tetragonal TlInSe2 in I4/mcm by r2SCAN+rVV10 => volume 27.9 Å³/atom; vs lab value: volume = 27.77 Å³/atom (diffraction)
Co2CuFe9 in P4/mmm, (1 1 0) slab by DFT-r2SCAN => surface energy 2.47 J/m2
AlW6N9 in P63/mcm, rich: N by DFT-r2SCAN => surface energy of the lowest termination of the easiest face at the N-rich limit 1.53 J/m², work function of the lowest termination of the easiest face at the N-rich limit 4.60 eV
BRe2 in I4/mcm by DFT-r2SCAN => density 18.46 g/cm³, cohesive energy 7.29 eV/atom, states at Fermi level 0.374 per eV per atom
CoNiSi2 in P2_1/m, (1 1 1) slab, NSP calculation by DFT-r2SCAN => work function 4.72 eV
PbZrO4 in I41/a, neutral O vacancy, O-rich by DFT-r2SCAN => formation energy 1.58 eV
O7Ru2Sr2 in Fd-3m by DFT-r2SCAN => density 5.71 g/cm³, energy above competing phases 81 meV/atom, cohesive energy 5.17 eV/atom, states at Fermi level 0.22 per eV per atom
Nb16CuGe4C8Se8 in R3m by DFT-r2SCAN => density 7.07 g/cm³, energy above competing phases 21 meV/atom, cohesive energy 6.23 eV/atom, states at Fermi level 0.30 per eV per atom
Zr6TlAl6C9Sb2 in P-3m1 by r2SCAN+rVV10 => density 6.03 g/cm³, energy above competing phases 27 meV/atom, cohesive energy 6.28 eV/atom, states at Fermi level 0.21 per eV per atom
La4O6Sr in Cmcm by DFT-r2SCAN => formation energy -3.25 eV/atom
Nb2Se4Sr in Pmmn, (0 1 0) slab by DFT-r2SCAN => ionization energy 1.47 eV
LiAgAl2S4 in I-4 by DFT-HSE06 => calculated least direct gap 4.13 eV
ZrRh3Au2 in P-3m1, compare: mixture by DFT-PBEsol => volume in PBEsol 15.61 Å³ per atom, formation energy in PBEsol -0.437 eV per atom
Al4BaCu9 in Ima2 by DFT-r2SCAN => bulk modulus 103 GPa
InMgS4Sc in P-4m2 by r2SCAN+rVV10 => formation energy -1.56 eV/atom
thortveitite-type Ge2In2O7 by r2SCAN+rVV10 => net magnetic moment 0.00 μB/atom
GeLiNaO4Zn in I-4, (0 0 1) slab by r2SCAN+rVV10 => surface energy 1.06 J/m2
AgSe in P6_3mc by DFT-r2SCAN => net magnetic moment 0.00 μB/atom
ClF7Ti2 in C2/c by DFT-r2SCAN => formation energy -3.39 eV/atom
AcRaS2 in Fd-3m by DFT-r2SCAN => net magnetic moment 0.00 μB/atom
Ti2PbO in Cmcm by DFT-r2SCAN => largest atomic moment 0.39 μB, magnetisation 0.04 T, size of the spin polarisation at Fermi level 12 %, lead of parallel spins over the best other order -4.5 meV per magnetic atom
B2Mo2Sn in I-4m2 by DFT-r2SCAN => volume 13.3 Å³/atom
Cu3Pt4 in P6_3/mmc, (0001) slab by DFT-r2SCAN => surface energy 1.06 J/m2
CuH4MgO4 in P-1 by r2SCAN+U+rVV10 => largest atomic moment 0.73 μB, magnetisation 0.00 T, lead of parallel spins over the best other order -2 meV per magnetic atom